Calculated properties

| compound | space group | case | theory | result | expt. |
|---|---|---|---|---|---|
| W-Ag compound W₃Ag | Pm3̄m, cubic | - | DFT-PBEsol | lattice constant a 3.969 Å; density 17.51 g/cm³; mean distance to the nearest neighbour 2.806 Å | - |
| rock-salt TaC | Fm-3m | at 4 GPa | DFT-PBEsol | lattice constant a 4.423 Å; density 14.81 g/cm³; mean distance to the nearest neighbour 2.212 Å; shortest distance from C to its first shell of neighbours 2.212 Å; longest distance from C to its first shell of neighbours 2.212 Å; change in volume -1.132 % | TaC (NaCl type, Fm-3m) at ambient pressure: density 14.5 g/cm³ (X-ray density); TaC (rock-salt (B1), Fm-3m) at ambient pressure: a = 4.455 Å (most probable value of several determinations) |
| Li | Im3̄m, cubic | at 2 GPa | DFT-PBEsol | lattice constant a 3.291 Å; density 0.647 g/cm³; mean distance to the nearest neighbour 2.850 Å; shortest distance from Li to its first shell of neighbours 2.850 Å; longest distance from Li to its first shell of neighbours 2.850 Å; change in volume -11.39 % | Li (Im-3m) at ambient pressure: density 0.53 g/cm³; Li (cI2, Im-3m) at ambient pressure: a = 3.509 Å (298 K) |
| body-centered cubic Na | - | at 8 GPa | DFT-PBEsol | lattice constant a 3.596 Å; density 1.642 g/cm³; mean distance to the nearest neighbour 3.114 Å; shortest distance from Na to its first shell of neighbours 3.114 Å; longest distance from Na to its first shell of neighbours 3.114 Å; change in volume -35.92 % | Na (Im-3m) at ambient pressure: a = 4.3 Å (298 K), density 970 kg/m³ (at STP) |
| Ge₂Si | I4₁/amd, tetragonal | +2% biaxial strain in the (001) plane | DFT-PBEsol | lattice constant a 4.041 Å; lattice constant c 16.49 Å; density 4.275 g/cm³; mean distance to the nearest neighbour 2.430 Å; shortest distance from Ge to its first shell of neighbours 2.430 Å; longest distance from Ge to its first shell of neighbours 2.471 Å | - |
| L12 Ag₃In | - | at 2.5 GPa | DFT-PBEsol | lattice constant a 4.108 Å; density 10.50 g/cm³; mean distance to the nearest neighbour 2.905 Å; shortest distance from Ag to its first shell of neighbours 2.905 Å; longest distance from Ag to its first shell of neighbours 2.905 Å; change in volume -2.303 % | Ag3In (Pm-3m) at ambient pressure: a = 4.144 Å (diffraction) |
| layered perovskite O₄Sr₂Ti | - | -2% biaxial strain in the (001) plane | DFT-PBEsol | lattice constant a 3.798 Å; lattice constant c 12.69 Å; density 5.206 g/cm³; mean distance to the nearest neighbour 2.096 Å; shortest distance from Ti to its first shell of neighbours 1.899 Å; longest distance from Ti to its first shell of neighbours 2.010 Å | unstrained O4Sr2Ti (I4/mmm): density 4.7 g/cm³; unstrained O4Sr2Ti (tetragonal layered perovskite, I4/mmm): a = 3.886, c = 12.592 Å (reference powder diffraction card, X-ray diffraction) |
| zinc-blende AlP | F-43m | - | DFT-PBEsol | lattice constant a 5.476 Å; density 2.344 g/cm³; mean distance to the nearest neighbour 2.371 Å; mean distance from P to its 4 nearest neighbours 2.371 Å | a = 5.47 Å (300 K), density 2.4 g/cm³ (cubic, 300 K) |
| kotulskite (PdTe) | P63/mmc | +0.75% biaxial strain in the (0001) plane | DFT-PBEsol | lattice constant a 4.191 Å; lattice constant c 5.572 Å; density 9.171 g/cm³; mean distance to the nearest neighbour 2.789 Å; shortest distance from Te to its first shell of neighbours 2.792 Å; longest distance from Te to its first shell of neighbours 2.792 Å | unstrained PdTe (NiAs type, P63/mmc): a = 4.152, c = 5.67 Å; unstrained PdTe (kotulskite, nickeline type, P63/mmc): density 9.18 g/cm³ |
| hexagonal La₂O₂S | - | at 2 GPa | DFT-PBEsol | lattice constant a 3.998 Å; lattice constant c 6.830 Å; density 6.004 g/cm³; mean distance to the nearest neighbour 2.512 Å; shortest distance from La to its first shell of neighbours 2.393 Å; longest distance from La to its first shell of neighbours 2.395 Å | La2O2S (hexagonal, P-3m1) at ambient pressure: a = 4.062, c = 6.943 Å, density 5.75 g/cm³ |
| perovskite F₃KZn | - | - | DFT-PBEsol | lattice constant a 4.047 Å; density 4.045 g/cm³; mean distance to the nearest neighbour 2.191 Å | a = 4.05 Å, density 4.024 g/cm³ (cubic perovskite, 295 K, X-ray density) |
| scandium aluminum nitride (ScAlN₂) | R3m, rhombohedral | +0.5% uniaxial strain along [1-100] | DFT-PBEsol | lattice constant a 3.260 Å; lattice constant c 16.17 Å; density 3.359 g/cm³; mean distance to the nearest neighbour 1.948 Å; shortest distance from Al to its first shell of neighbours 1.896 Å; longest distance from Al to its first shell of neighbours 1.974 Å | - |